Calculated properties

Pt-Al-In compound PtAlIn (#129), +1.5% uniaxial strain along [100] by HSE06 hybrid DFT → theoretical energy band gap 0.00 eV
HgFeC₄N₄S₄ (#82) by HSE06 hybrid DFT → theoretical energy band gap 2.35 eV
Ge3S4Te2 (P3m1), +1% biaxial strain in the (0001) plane, other dimensions held by HSE06+D3(BJ) → theoretical energy band gap 0.00 eV
CaCuBr₆ (calcium copper bromide) (#148) by DFT (PBEsol) → theoretical energy band gap 0.00 eV
BaAg2SiSe2Te2 (Fmm2), +1% uniaxial strain along [001] by PBEsol0 → theoretical energy band gap 1.88 eV
TiWS₂Se₂ (#164) by r2SCAN+D3(BJ) → theoretical energy band gap 0.00 eV
Ag₂SbAsSe₄ (#74) by HSE06 hybrid DFT → theoretical energy band gap 0.00 eV
Ta-Co-Al compound TaCo₅Al₄ (#123), at 6 GPa by DFT (PBEsol) → theoretical energy band gap 0.00 eV
YBr3 (P63/m), on the lattice of CeBr3 by Hartree-Fock → theoretical energy band gap 11.12 eV
ZnTa2O6 (P42/mnm), +1% biaxial strain in the (100) plane by HSE06 hybrid DFT → theoretical energy band gap 4.37 eV; vs experiment: unstrained ZnTa2O6 (Pbcn): band gap 4.36 eV
VPtSe₃Te (#8), +3% biaxial strain in the (100) plane by PBEsol+DMFT → theoretical energy band gap 0.00 eV
C₁₄H₄S₁₂ (#4), -2.4% uniaxial strain along [100] by GW (G₀W₀@r2SCAN) → theoretical energy band gap 2.95 eV
V₃ReS₆Se₂ (#44) by rVV10 → theoretical energy band gap 0.00 eV
AgPS (#62), +3% shear strain between [010] and [100] by WC (remark: doubtful: the gap is so narrow that the bands may be crossed or inverted) → theoretical energy band gap 0.03 eV
Tl₂SnCl₆ (thallium tin chloride) (#225), -1.5% biaxial strain in the (001) plane by DFT-LDA → theoretical energy band gap 1.77 eV
sillimanite (Al₂SiO₅) by LAK → theoretical energy band gap 6.14 eV; vs experiment: band gap 9.1 eV (single crystal, XPS valence edge plus core-level electron energy loss onset)